Simulation summary

Formula; Symmetry; experimental value; Method; Remark; Result
pyrochlore Pb2Pr2O7; -; -; r2SCAN meta-GGA; -; cell volume per atom 15 Å³/atom
spinel tricobalt tetroxide; -; formation enthalpy = -892 kJ/mol (298 K, thermochemical tables); r2SCAN meta-GGA; -; ΔHf -1.4 eV atom⁻¹
ZnHPTeO6; P21; -; HSE06 hybrid DFT; -; calculated Eg (direct) 4.91 eV
AlGeSe; R-3m; -; HSE06 hybrid DFT; -; "calculated Eg (direct) 1.45 eV; calculated Eg (with SOC) 1.27 eV"
garnet-type Li3Eu3Te2O12; -; -; r2SCAN meta-GGA; the magnetic order is undecided; "highest magnetic moment on any atom 6.01 Bohr magnetons; net magnetization 0.87 T; energy of the lowest non-ferromagnetic order relative to the ferromagnetic state 0.0 meV per magnetic atom"
NaZnSnPS; R3m; -; HSE06 hybrid DFT; -; calculated Eg (direct) 2.50 eV
CdIn2SnAs4; I-42m; -; HSE06 hybrid DFT; -; "calculated Eg (direct) 0.34 eV; calculated Eg (with SOC) 0.24 eV"
silver(I) oxide (Ag2O); Ibam; Ag2O (Pn-3m): volume = 17.98 Å³/atom (diffraction); r2SCAN meta-GGA; -; cell volume per atom 17 Å³/atom
CaAlTaO5; P21/c; -; r2SCAN meta-GGA; -; "density 5.41 g/cm³; E_hull (compound itself excluded from the hull) 6 meV/atom; cohesive energy Ec 6.78 eV atom⁻¹"
YZr2TaSnC3(0001); P63mc; -; r2SCAN meta-GGA; -; specific surface energy 1.6 J/m2
Hf2B3Sb; P-3m1; -; r2SCAN+rVV10; -; "density 10.25 g/cm³; E_hull (compound itself excluded from the hull) 76 meV/atom; cohesive energy Ec 6.72 eV atom⁻¹; density of states at the Fermi level 0.21 per eV per atom"
NaZr2N3(131); C2/m; -; r2SCAN meta-GGA; -; specific surface energy 1.1 J/m2
Sc2GaSi2(301); P4/mbm; -; r2SCAN meta-GGA; -; specific surface energy 1.2 J/m2
NdPtSb; F-43m; -; r2SCAN meta-GGA; -; ΔHf -1.3 eV atom⁻¹
barium copper sulfur fluoride (BaCuSF); P4/nmm; -; HSE06 hybrid DFT; -; cell volume per atom 19 Å³/atom
ScF2; P21/c; -; HSE06 hybrid DFT; -; calculated band gap 1.6 eV